Hg3S2Se (P3m1, no. 156) was studied in PET-OMat-S (machine-learned potential), where its Voigt–Reuss–Hill shear modulus equals 16.49 GPa, its VRH-averaged elastic modulus E equals 44.16 GPa, its C11 equals 73.56 GPa, its C12 equals 33.64 GPa, its C13 equals 29.28 GPa and its C33 equals 79.58 GPa.
rock-salt lead selenide (Fm-3m, no. 225) was studied in vdW-DF-cx, where its Voigt–Reuss–Hill shear modulus equals 30.45 GPa, its VRH-averaged elastic modulus E equals 76.98 GPa, its C11 equals 139.1 GPa, its C12 equals 11.99 GPa and its C44 equals 17.70 GPa. As measured, it has a shear modulus of 25.3 GPa (300 K, ultrasonic pulse-echo), a Young's modulus of 66.9 GPa (clausthalite), a C11 of 124 GPa (cubic), a C12 of 19.3 GPa (rock salt, 298 K) and a C44 of 15.91 GPa (298 K).
ordered In0.6Ga0.4P (R3m, no. 160) was studied in GFN1-xTB (tight binding), where its Voigt–Reuss–Hill shear modulus equals 30.50 GPa, its VRH-averaged elastic modulus E equals 79.92 GPa, its C11 equals 112.2 GPa, its C12 equals 47.51 GPa, its C13 equals 45.21 GPa and its C33 equals 132.9 GPa.
NbWCo6 (P-6m2) was studied in PET-OMat-S (machine-learned potential), where its Voigt–Reuss–Hill shear modulus equals 124.4 GPa, its VRH-averaged elastic modulus E equals 317.9 GPa, its C11 equals 419.5 GPa, its C12 equals 169.5 GPa, its C13 equals 129.9 GPa and its C33 equals 445.6 GPa.
Within MACE-MPA-0+D3(BJ) (machine-learned potential), bismuth iron aluminum oxide (Bi2FeAlO6) (R3, no. 146) is found to have a Voigt–Reuss–Hill shear modulus of 55.26 GPa, a VRH-averaged elastic modulus E of 142.1 GPa, a C11 of 231.2 GPa, a C12 of 112.1 GPa, a C13 of 44.72 GPa and a C33 of 164.6 GPa.
L12 TiPd3 (Pm-3m, no. 221) was studied in EAM (force field), where its Voigt–Reuss–Hill shear modulus equals 33.94 GPa, its VRH-averaged elastic modulus E equals 94.32 GPa, its C11 equals 164.7 GPa, its C12 equals 131.3 GPa, its C44 equals 54.39 GPa and its polycrystalline Poisson's ratio ν (Hill average) equals 0.390.
Within LDA, ordered FeSe0.5S0.5 (Pmc21, no. 26) is found to have a Voigt–Reuss–Hill shear modulus of 86.25 GPa and a VRH-averaged elastic modulus E of 222.5 GPa.
RuPtPdNi (Pmmm) was studied in PET-OMat-S (machine-learned potential), where its Voigt–Reuss–Hill shear modulus equals 88.61 GPa, its VRH-averaged elastic modulus E equals 234.2 GPa, its polycrystalline Poisson's ratio ν (Hill average) equals 0.322, its aggregate compressional wave velocity VP equals 4.950 km/s, its aggregate shear-wave velocity VS equals 2.538 km/s and its Debye temperature (elastic) equals 351.9 K.
Si3CO8 (P1) was studied in MACE-MPA-0 (machine-learned potential), where its Voigt–Reuss–Hill shear modulus equals 28.76 GPa, its VRH-averaged elastic modulus E equals 71.49 GPa, its polycrystalline Poisson's ratio ν (Hill average) equals 0.243, its aggregate compressional wave velocity VP equals 6.334 km/s, its aggregate shear-wave velocity VS equals 3.692 km/s and its Debye temperature (elastic) equals 497.6 K.
Within SevenNet-l3i5+D3(BJ) (machine-learned potential), phosphorus tribromide (P63, no. 173) is found to have a Voigt–Reuss–Hill shear modulus of 4.01 GPa, a VRH-averaged elastic modulus E of 10.26 GPa, a C11 of 13.20 GPa, a C12 of 4.39 GPa, a C13 of 5.99 GPa and a C33 of 10.47 GPa.
Within PW91, Ge5Si (P-3m1) is found to have a Voigt–Reuss–Hill shear modulus of 45.42 GPa, a VRH-averaged elastic modulus E of 109.4 GPa, a C11 of 127.8 GPa, a C12 of 32.48 GPa, a C13 of 24.91 GPa and a C33 of 133.3 GPa.
ordered Na0.5Li0.5LaHf2O6 (P1, no. 1) was studied in MACE-MPA-0 (machine-learned potential), where its Voigt–Reuss–Hill shear modulus equals 82.88 GPa, its VRH-averaged elastic modulus E equals 208.9 GPa, its polycrystalline Poisson's ratio ν (Hill average) equals 0.260, its aggregate compressional wave velocity VP equals 5.804 km/s, its aggregate shear-wave velocity VS equals 3.304 km/s and its Debye temperature (elastic) equals 461.8 K.
PbHfSi3O9 (P-6c2, no. 188) was studied in MACE-MPA-0 (machine-learned potential), where its Voigt–Reuss–Hill shear modulus equals 48.21 GPa, its VRH-averaged elastic modulus E equals 124.4 GPa, its C11 equals 156.1 GPa, its C12 equals 60.07 GPa, its C13 equals 69.76 GPa and its C33 equals 184.8 GPa.
zinc-blende CdS (F-43m) was studied in Stillinger-Weber (force field), where its Voigt–Reuss–Hill shear modulus equals 41.66 GPa, its VRH-averaged elastic modulus E equals 101.8 GPa, its E − EWZ equals 0.00 meV/atom, its polycrystalline Poisson's ratio ν (Hill average) equals 0.222, its aggregate compressional wave velocity VP equals 4.913 km/s and its aggregate shear-wave velocity VS equals 2.937 km/s. When CdS (P63mc) is measured, the Young's modulus is 45 GPa, the Poisson's ratio is 0.364 (isotropic average of measured elastic constants) and the longitudinal speed of sound is 4.5 km/s (single crystal, 300 K, piezoelectrically active mode). When CdS (hexagonal, P63mc) is measured, the shear modulus is 15 GPa (polycrystal, 293 K). When CdS (wurtzite, P63mc) is measured, the transverse speed of sound is 1.84 km/s.
Within PET-OMat-S (machine-learned potential), Si3C2Ge (Pmm2) is found to have a Voigt–Reuss–Hill shear modulus of 89.25 GPa and a VRH-averaged elastic modulus E of 219.6 GPa.
the Fe-Co-Pt-Ni compound Fe7CoPtNi5 (P4mm, no. 99) was studied in EAM (force field), where its Voigt–Reuss–Hill shear modulus equals 46.42 GPa, its VRH-averaged elastic modulus E equals 125.6 GPa, its C11 equals 244.2 GPa, its C12 equals 60.13 GPa, its C13 equals 135.0 GPa and its C33 equals 146.5 GPa.
ordered W0.5Mo0.5N (C2/m, no. 12) was studied in PET-MAD-S 1.6 (machine-learned potential), where its Voigt–Reuss–Hill shear modulus equals 177.2 GPa and its VRH-averaged elastic modulus E equals 449.6 GPa.
Within MACE-MPA-0 (machine-learned potential), YSi2NbO8 (I-4m2, no. 119) is found to have a Voigt–Reuss–Hill shear modulus of 74.17 GPa, a VRH-averaged elastic modulus E of 196.0 GPa, a C11 of 316.8 GPa, a C12 of 61.42 GPa, a C13 of 125.1 GPa and a C33 of 435.3 GPa.
magnesium copper zinc oxide (MgCu2Zn2O5) (R3m, no. 160) was studied in MACE-MPA-0 (machine-learned potential), where its Voigt–Reuss–Hill shear modulus equals 29.79 GPa, its VRH-averaged elastic modulus E equals 82.66 GPa, its C11 equals 182.6 GPa, its C12 equals 106.7 GPa, its C13 equals 82.64 GPa and its C33 equals 190.6 GPa.
Within SevenNet-l3i5 (machine-learned potential), lead tin titanium oxide (Pb2SnTiO6) (P4/mmm, no. 123) is found to have a Voigt–Reuss–Hill shear modulus of 80.81 GPa, a VRH-averaged elastic modulus E of 206.7 GPa, a C11 of 269.2 GPa, a C12 of 106.1 GPa, a C13 of 98.69 GPa and a C33 of 258.1 GPa.
the Ag-Cu-Sn compound Ag2CuSn (I-4m2, no. 119) was studied in MACE-MPA-0 (machine-learned potential), where its Voigt–Reuss–Hill shear modulus equals 13.51 GPa, its VRH-averaged elastic modulus E equals 38.17 GPa, its C11 equals 84.60 GPa, its C12 equals 66.81 GPa, its C13 equals 67.56 GPa and its C33 equals 86.55 GPa.
Within r²SCAN+rVV10, ZrGe3O8 (Cmmm, no. 65) is found to have a Voigt–Reuss–Hill shear modulus of 126.2 GPa, a VRH-averaged elastic modulus E of 322.5 GPa, a polycrystalline Poisson's ratio ν (Hill average) of 0.278, an aggregate compressional wave velocity VP of 8.287 km/s and an aggregate shear-wave velocity VS of 4.599 km/s.
the Mn-Ag compound MnAg (R-3m, no. 166) was studied in PET-OMat-S (machine-learned potential) (remark: not the ground state), where its Voigt–Reuss–Hill shear modulus equals 32.57 GPa, its VRH-averaged elastic modulus E equals 86.27 GPa, its C11 equals 117.8 GPa, its C12 equals 52.75 GPa, its C13 equals 57.33 GPa and its C33 equals 180.5 GPa.
Within PET-OMat-S (machine-learned potential), Au2CuSn3 (Cm) is found to have a Voigt–Reuss–Hill shear modulus of 24.98 GPa, a VRH-averaged elastic modulus E of 67.45 GPa, a polycrystalline Poisson's ratio ν (Hill average) of 0.350, an aggregate compressional wave velocity VP of 3.280 km/s, an aggregate shear-wave velocity VS of 1.576 km/s and a Debye temperature (elastic) of 187.2 K.
Al3As2Sb (Imm2) was studied in PET-MAD-S 1.6 (machine-learned potential), where its Voigt–Reuss–Hill shear modulus equals 34.95 GPa and its VRH-averaged elastic modulus E equals 87.91 GPa.
Within EAM (force field), AgAu7 (Fm-3m) is found to have a Voigt–Reuss–Hill shear modulus of 29.87 GPa, a VRH-averaged elastic modulus E of 84.43 GPa, a C11 of 183.0 GPa, a C12 of 151.3 GPa, a C44 of 45.62 GPa and a polycrystalline Poisson's ratio ν (Hill average) of 0.413.
the Pd-Au compound PdAu7 (Fm-3m, no. 225) was studied in PET-OMat-S (machine-learned potential), where its Voigt–Reuss–Hill shear modulus equals 14.46 GPa, its VRH-averaged elastic modulus E equals 41.95 GPa, its C11 equals 150.7 GPa, its C12 equals 135.0 GPa, its C44 equals 21.73 GPa and its polycrystalline Poisson's ratio ν (Hill average) equals 0.450.
strontium titanium lead oxide (Sr2TiPbO6) (Fm-3m, no. 225) was studied in PBEsol, where its Voigt–Reuss–Hill shear modulus equals 73.81 GPa, its VRH-averaged elastic modulus E equals 190.7 GPa, its C11 equals 284.9 GPa, its C12 equals 86.45 GPa and its C44 equals 60.45 GPa.
Within SevenNet-l3i5+D3(BJ) (machine-learned potential), LiSbO2 (R-3m, no. 166) is found to have a Voigt–Reuss–Hill shear modulus of 33.73 GPa, a VRH-averaged elastic modulus E of 88.80 GPa, a C11 of 146.4 GPa, a C12 of 80.02 GPa, a C13 of 42.19 GPa and a C33 of 118.9 GPa.
Within MACE-MPA-0 (machine-learned potential), iron cobalt nickel boride (FeCoNi2B2) (Fmm2, no. 42) is found to have a Voigt–Reuss–Hill shear modulus of 115.9 GPa, a VRH-averaged elastic modulus E of 300.1 GPa, a polycrystalline Poisson's ratio ν (Hill average) of 0.294, an aggregate compressional wave velocity VP of 7.057 km/s, an aggregate shear-wave velocity VS of 3.810 km/s and a Debye temperature (elastic) of 613.3 K.
YSc3InN5 (Cmcm) was studied in PET-OMat-S (machine-learned potential), where its Voigt–Reuss–Hill shear modulus equals 117.2 GPa, its VRH-averaged elastic modulus E equals 287.6 GPa, its highest zone-center phonon frequency of the computed cell equals 617.2 1/cm, its ΔE relative to the I4mm configuration equals 3.996 meV/atom, its polycrystalline Poisson's ratio ν (Hill average) equals 0.227 and its aggregate compressional wave velocity VP equals 7.833 km/s.
Within MACE-MPA-0 (machine-learned potential), Ni3ISn2N (R3m) is found to have a Voigt–Reuss–Hill shear modulus of 20.87 GPa, a VRH-averaged elastic modulus E of 55.71 GPa, a C11 of 67.72 GPa, a C12 of 37.26 GPa, a C13 of 45.95 GPa and a C33 of 148.4 GPa.